Crystal & Space group & System & Method & Remark & Result & lab value \\
\hline
ordered Cd₀.₅Hg₀.₅S₀.₅Se₀.₅ & P3m1 & - & optB88-vdW & - & volume 29 Å³/atom & - \\
F₆RbSnTl & P3m1 & - & PBE & doubtful & electron effective mass 1.12 m_e & - \\
CrB & Cmcm & - & r²SCAN & - & volume 8 Å³/atom & volume = 8.55 Å³/atom (diffraction) \\
antifluorite sodium selenide & - & +1% [001] uniaxial strain & MS2 & - & energy relative to the unstrained cell 0.291 meV/atom; uniaxial stress, positive in tension 0.410 GPa & - \\
GaLa₂O₆Ti & P4/mmm & - & WC & - & density of states within about 0.2 eV of the Fermi level 0.332 states/eV per atom; spin polarisation near the Fermi level 40.26 %; largest spin moment on one atom 0.284 μB & - \\
rhombohedral antimony selenide & R3̄m & - & PBE+D3(BJ) & - & volume 26 Å³/atom & Sb2Se3 (Pnma): volume = 26.92 Å³/atom (diffraction) \\
YAl7N8 & Cmmm & - & SevenNet-0 (machine-learned potential) & - & volume 9 Å³/atom & - \\
O₄Sn₃Zn & P4mm & - & rev-vdW-DF2 & - & lattice constant a 3.869 Å; lattice constant c 9.449 Å; density 5.700 g/cm³; mean distance to the nearest neighbour 2.157 Å & - \\
C₄TaTi₄W₃ & Cm & - & PBEsol & - & density of states within about 0.4 eV of the Fermi level 0.655 states/eV per atom & - \\
Se₄VZr & Pc & - & PBEsol & - & lattice constant a 6.239 Å; lattice constant b 6.321 Å; lattice constant c 6.541 Å; density 5.978 g/cm³; mean distance to the nearest neighbour 2.521 Å; β of the conventional cell 99.41 ° & - \\
L12 MnPt₃ & - & - & MACE-MPA-0 (machine-learned potential) & - & volume 15 Å³/atom & volume = 14.83 Å³/atom (diffraction) \\
CuAl3 & P4/mmm & - & PET-OMat-S (machine-learned potential) & - & bulk modulus 91 GPa & - \\